DFT results

Al1 As2 B7 P6 (P3m1, #156)
functional: r²SCAN
V/N: 13 Å³/atom

Pd5AuSn3 (P63/mcm), at 2.5 GPa
functional: PBEsol
V/N: 17 Å³/atom

C10H9N3 (P-1, #2), at 2 GPa
functional: HSE06+D3
V/N: 9 Å³/atom
expt.: C10H9N3 (P-1) at ambient pressure: volume = 10.40 Å³/atom (200 K, diffraction)

beta-CsSnBr3
functional: r²SCAN
V/N: 39 Å³/atom

Mg2 O6 Si1 Zr1 (R3, #146)
functional: TPSS
V/N: 10 Å³/atom

C6H10N4O (P-1, #2), at 1 GPa
functional: HSE06+D3
V/N: 9 Å³/atom
expt.: C6H10N4O (P-1) at ambient pressure: volume = 10.34 Å³/atom (123 K, diffraction)

Mo1 Pt3 Se6 Te2 (Pmm2, #25)
functional: r²SCAN+D3(BJ)
V/N: 22 Å³/atom

Pb6 S7 Se2 Te1 Zn4 (Pm, #6)
functional: r²SCAN
V/N: 26 Å³/atom

Ca2MnBiO6 (C2/m), -2.4% uniaxial strain along [010]
functional: r²SCAN
V/N: 12 Å³/atom

Mg1 S3 Ti1 (C2/c, #15)
functional: PBEsol
V/N: 21 Å³/atom

Hf2 Rh3 Ru1 Zr2 (P1, #1)
functional: PBEsol
V/N: 17 Å³/atom

Pb3 Se3 Sn2 Te2 (R-3m, #166)
functional: PET-MAD-S 1.6 (machine-learned potential)
V/N: 31 Å³/atom

F6 Mg1 Tc1 (R-3, #148), at 10 GPa
functional: PET-MAD-S 1.6 (machine-learned potential)
V/N: 10 Å³/atom

UPSe (P4/nmm), +0.8% uniaxial strain along [001]
functional: HSE06
V/N: 21 Å³/atom
expt.: unstrained UPSe (P4/nmm): volume = 21.30 Å³/atom (diffraction)

Bi2 Sn1 Zn1 (Fm-3m, #225)
functional: MACE-MPA-0 (machine-learned potential)
V/N: 27 Å³/atom

Ag3 Re1 Sc3 Se8 (R-3m, #166)
functional: PET-OMat-S (machine-learned potential)
V/N: 23 Å³/atom